WRu2Zn (space group Fm-3m)
functional: PBEsol+DMFT
long-time d-shell moment in the paramagnet (maximum over sites): 0.051 μB
largest instantaneous d-shell magnetic moment: 1.463 μB
quasiparticle mass enhancement 1/Z: 1.068

MgCd4Te5 (space group Imm2)
functional: HSE06
calculated E_gap: 1.83 eV

CuLaSi (space group P6₃/mmc)
functional: LDA+U+SOC
density of states within about 0.2 eV of the Fermi energy: 0.519 states/eV per atom

Hf₃SSe₂Te₃ (space group P3m1), -3% biaxial strain parallel to (0001)
functional: HSE06+D3(BJ)
remark: doubtful
total energy per atom referenced to zero strain: 18.31 meV per atom

Cs2AgAlCl6 (space group Fm-3m), on the lattice of Cs2KAlCl6
functional: PBEsol+D3(BJ)
average high-frequency dielectric constant: 3.222
n∞ (orientational average): 1.795
refractive index difference ne − no: 0.000

Ba4Pd4Te3Se (space group Imm2), +1% biaxial strain in the (010) plane
functional: r2SCAN
mean atomic volume: 28.8 Å^3/atom

B1 InN, sheared by +6.75% between the [110] and [001] axes
functional: r2SCAN
total energy per atom referenced to zero strain: 24.21 meV per atom
shear stress: 9.101 GPa

Ge5Sb3 (space group Pm-3m)
functional: vdW-DF
remark: doubtful: the cell and its end members may not have kept one structure
ΔE_mix vs. R3̄m Sb and R3̄m Ge: 35.38 meV per atom

In₂LiSbTe₂ (space group I4̄m2)
functional: r2SCAN
lowest zone-centre optic mode frequency (negative when imaginary): 39.68 cm-1

Cd₃HgSeTe₃ (space group R3m)
functional: PBEsol
lowest zone-centre optic mode frequency (negative when imaginary): 20.15 cm-1

HgMg₂S₅Zn₂ (space group R3m)
functional: r2SCAN
lowest zone-centre optic mode frequency (negative when imaginary): 23.24 cm-1
average lattice thermal conductivity at 300 K: 3.684 W m⁻¹ K⁻¹
in-plane (⊥ c) lattice thermal conductivity at 300 K: 5.197 W m⁻¹ K⁻¹
isotropic average of the lattice thermal conductivity tensor at 300 K in the absence of isotopic disorder: 3.803 W m⁻¹ K⁻¹

Na2SiN2 (space group C2/m), on the lattice of Na2CN2
functional: r2SCAN
static εr: 58.0

Ni2B (space group C2/m)
functional: PBEsol
mean atomic volume: 8.7 Å^3/atom
measured: Ni2B (I4/mcm): volume = 8.82 Å³/atom (diffraction)

CaNPtSi (space group P4/nmm)
functional: MS-PBEl
density of states within about 0.2 eV of the Fermi energy: 0.195 states/eV per atom

Al₃Ga₂N₅ (space group R3m), under an applied pressure of 2 GPa
functional: HSE06
calculated min. direct gap: 4.277 eV
measured: Al0.6Ga0.4N (alloy, wurtzite, P63mc): band gap = 4.72 eV (film, 295 K, optical transmission)

Ba2In (space group I4/mcm)
functional: PET-MAD-S 1.6 (machine-learned potential)
isotropic shear modulus μ (Hill approximation): 8.98 GPa
isotropic Young's modulus in the Voigt–Reuss–Hill (VRH) scheme: 22.57 GPa
elastic tensor component C11: 27.62 GPa
elastic tensor component C12: 15.61 GPa
elastic tensor component C13: 8.66 GPa
elastic tensor component C33: 21.30 GPa

FeSi₄ (space group Fmmm)
functional: PBEsol
density of states within about 0.4 eV of the Fermi energy: 0.356 states/eV per atom

AlCoHfRu (space group F4̄3m)
functional: r2SCAN
mean atomic volume: 14.3 Å^3/atom

AlGa₃N₄ (space group R3m)
functional: r2SCAN
mean atomic volume: 11.1 Å^3/atom

Nb₂PdS₄Se₂ (space group C2/m), +1% strain along the [010] axis, no transverse cell relaxation
functional: r2SCAN+D3(BJ)
nearest-neighbor distance averaged over all atoms: 2.427 Å
shortest center-to-vertex distance in the Nb coordination polyhedron: 2.482 Å
distance from Nb to its farthest first-shell neighbor: 2.628 Å

Ge₂PbSn (space group P3m1)
functional: HSE06
density of states within about 0.4 eV of the Fermi energy: 0.068 states/eV per atom

AgCuPbSiTe₄ (space group I4̄)
functional: OFR2
conduction-band effective mass: 1.03 m_e

NiSi₂ (space group Pnnm)
functional: MACE-MPA-0 (machine-learned potential)
remark: without LO-TO splitting
highest phonon wavenumber at q = 0 (without LO–TO splitting): 350 cm-1

Mg2SCl2 (space group P-3m1)
functional: HSE06+D3(BJ)
calculated E_gap: 5.19 eV